| crystal | symmetry | system | functional | remark | result | measured |
|---|---|---|---|---|---|---|
| magnesium sulfide (MgS$_{3}$) | Pmm2, #25 | - | DFT-PBE | doubtful: the k-mesh, or the interpolation on it, may be too coarse | V/N 19 Å^3/atom | - |
| As1 Br1 Cd2 | P3m1 | - | DFT-PBE | - | V/N 33 Å^3/atom | - |
| CsPbBr3 | Amm2 | +1.2% uniaxial strain along [010] | DFT (LDA) | - | V/N 37 Å^3/atom | unstrained CsPbBr3 (Pnma): volume 39.66 Å³/atom (293 K, diffraction) |
| monoclinic Nb$_{6}$C$_{5}$ | - | +1.2% uniaxial strain along [100] | DFT-PBE | - | mean density of states in a window of roughly ±0.4 eV centred on E$_{F}$ 0.356 states/eV per atom; total energy per atom referenced to zero strain 1.817 meV per atom; uniaxial stress σ (positive in tension) 4.336 GPa | - |
| HfTiN | Pmn21 | +3.6% uniaxial strain along [010], other dimensions held | DFT-PBE | doubtful: the average over energy may be far from the value at the Fermi level itself, and can even change the other way | mean density of states in a window of roughly ±0.2 eV centred on E$_{F}$ 0.496 states/eV per atom | - |
| Ta2VMn | P2/m | -2% biaxial strain in the (001) plane | revPBE | - | theoretical E$_{g}$ 0.0 eV | - |
| RuCoSnAl intermetallic | P4mm, #99 | -1% biaxial strain in the (001) plane | DFT (r2SCAN) | - | mean density of states in a window of roughly ±0.2 eV centred on E$_{F}$ 0.313 states/eV per atom; spin polarization P close to the Fermi level 29.96 %; largest single-site spin moment (m$_{max}$) 0.849 μB | - |
| Ti$_{3}$Al$_{5}$ intermetallic | Pmmm, #47 | +2% uniaxial strain along [100] | DFT (LDA) | - | mean density of states in a window of roughly ±0.2 eV centred on E$_{F}$ 0.599 states/eV per atom | - |
| CdBrI | P-4m2 | - | DFT (LDA) | - | second-order elastic constant C$_{33}$ 22.47 GPa; second-order elastic constant C$_{44}$ 8.42 GPa | - |
| niobium aluminum phosphide (NbAlP$_{2}$) | P3m1, #156 | at 12 GPa | DFT-PBEsol | - | mass per unit volume 4.626 g/cc; mean distance to the closest neighbouring atom 2.320 Å; avg. NN distance at the P site (4 neighbors) 2.362 Å | - |
| ordered Na$_{0.5}$Li$_{0.5}$Se | P-3m1, #164 | - | DFT (LDA) | - | energy relative to the ordered P63/mmc structure -1.120 meV per atom | - |
| tantalum phosphide (TaP) | Fm-3m, #225 | - | MACE-MPA-0 (machine-learned potential) | - | compression modulus 208 GPa | TaP (I41md): bulk modulus 225 GPa (synchrotron XRD in a diamond anvil cell) |
| Na$_{4}$ZrCO$_{6}$ | C2, #5 | +1.5% biaxial strain in the (010) plane | DFT-PBE | - | longest Na bond length in the first coordination shell 2.510 Å; relative change in the (010) interplanar spacing -1.830 % | - |
| magnesium iodide (MgI$_{2}$) | R-3m, #166 | -1.5% biaxial strain in the (0001) plane | PBE+D3(BJ) | - | total energy per atom referenced to zero strain 3.096 meV per atom; mean in-plane stress σ$_{∥}$ (positive = tensile) -0.960 GPa | - |
| tin carbide (SnC) | P6$_{3}$mc, #186 | - | DFT-PBEsol | - | hole conductivity effective mass (directional harmonic mean) 0.223 m_e | - |
| TiGeSiN$_{4}$ | Cm, #8 | on the lattice of SnGeSiN4 | DFT-PBEsol | - | mean distance to the closest neighbouring atom 1.884 Å; avg. NN distance at the Ti site (6 neighbors) 2.073 Å | - |
| beta-SiBr$_{4}$ | - | +1.5% uniaxial strain along [001], other dimensions held | r²SCAN+D3(BJ) | - | hole conductivity effective mass (directional harmonic mean) 2.370 m_e | - |
| GeP | - | atomically thin sheet, +2.25% biaxial strain in its plane | DFT-PBEsol | - | theoretical smallest valence-to-conduction band gap at the same k-point 1.625 eV | - |
| Mg3Zn2O5 | I4/mmm | - | DFT-PBE | - | hole conductivity effective mass (directional harmonic mean) 0.895 m_e | - |
| strontium copper cobalt oxide (Sr$_{2}$Cu$_{2}$CoO$_{5}$) | C2, #5 | - | DFT (r2SCAN) | - | largest single-site spin moment (m$_{max}$) 2.150 μB | - |
| lithium copper oxide (Li$_{3}$CuO$_{3}$) | P4$_{2}$/mnm, #136 | -1.5% biaxial strain in the (001) plane | DFT-PBE | - | lattice parameter a 8.639 Å; unit cell dimension c 3.662 Å; mass per unit volume 3.217 g/cc; mean distance to the closest neighbouring atom 1.876 Å; shortest bond length from Cu to its first coordination sphere 1.838 Å; longest Cu bond length in the first coordination shell 1.885 Å | unstrained Li3CuO3 (Li3AuO3 type, P42/mnm): a = 8.71, c = 3.58 Å (powder, X-ray diffraction), density 3.17 g/cm³ (powder) |
| LiSrLaHf3O9 | P3m1 | - | DFT-PBE | - | ΔH$_{f}$ -3.2 eV atom⁻¹ | - |
| calcium copper oxide (Ca$_{2}$CuO$_{3}$) | Immm, #71 | - | AM05 | - | mean density of states in a window of roughly ±0.2 eV centred on E$_{F}$ 0.116 states/eV per atom | - |
| R8 Si | R-3 | at 2.5 GPa | EDIP (force field) | doubtful: it relaxed to a cell whose proportions differ from the given one's by over 8% | lowest ω$_{opt}$(Γ) (< 0 if imaginary) -56.79 cm-1 | - |